First-principles data

AuIn in P4/mmm, #123
functional: MACE-MPA-0 (machine-learned potential)
remark: without LO-TO splitting
highest-frequency Γ mode without LO–TO splitting: 83 cm⁻¹

ordered Ga₀.₅Al₀.₅N in P3m1, #156
functional: DFT-LDA
average volume per atom: 10.7 Å^3/atom

MoS₂, freestanding sheet, -0.8% biaxial strain in its plane
functional: revPBE
calculated E_g: 1.91 eV

GeSc₂Te₄ in Cmme, #67
functional: GGA-PBE
remark: doubtful: the gap is so narrow that the bands may be crossed or inverted
calculated E_g: 0.02 eV

Sr2TiNbO6 in P4/mmm, +2.4% biaxial strain in the (100) plane, other dimensions held
functional: GGA-PBEsol
D(E) averaged from about 0.2 eV below to about 0.2 eV above E_F: 0.224 states/eV per atom
energy relative to the unstrained structure: 17.83 meV per atom
average of the two in-plane principal stresses (tension taken as positive): 9.244 GPa

PbMg₄SeTe₄ in R3m, #160
functional: GGA-PBEsol
average volume per atom: 33.9 Å^3/atom

InAuSb2 in P3m1
functional: GGA-PBEsol
D(E) averaged from about 0.2 eV below to about 0.2 eV above E_F: 0.535 states/eV per atom
mean carrier speed at the Fermi energy: 6.476 10⁵ m/s

Al₈C₃Si₃ in Cm, #8, -1% biaxial strain in the (001) plane
functional: GGA-PBE
D(E) averaged from about 0.4 eV below to about 0.4 eV above E_F: 0.192 states/eV per atom
average of the two in-plane principal stresses (tension taken as positive): -1.938 GPa

HfZr₂Ta₃N₆ in Pmm2, #25, -0.5% biaxial strain in the (010) plane
functional: r2SCAN+SOC
D(E) averaged from about 0.4 eV below to about 0.4 eV above E_F: 0.352 states/eV per atom

CeOTe in P3m1, #156, -0.8% biaxial strain in the (11-20) plane
functional: DFT-LDA
total magnetic moment per atom: 0.01 μB/atom

hcp Co in P6₃/mmc, #194
functional: GGA-PBEsol
D(E) averaged from about 0.2 eV below to about 0.2 eV above E_F: 0.846 states/eV per atom
spin polarisation in the vicinity of the Fermi level: -61.35 %
largest local magnetic moment (spin contribution): 1.646 μ_B
experiment: ordered moment 1.71 μB (powder, for Co)

Sc₂Te₃ in C2/c, #15
functional: GGA-PBEsol
minimum optical phonon frequency ω_min at the Γ point (imaginary modes negative): 67.48 cm⁻¹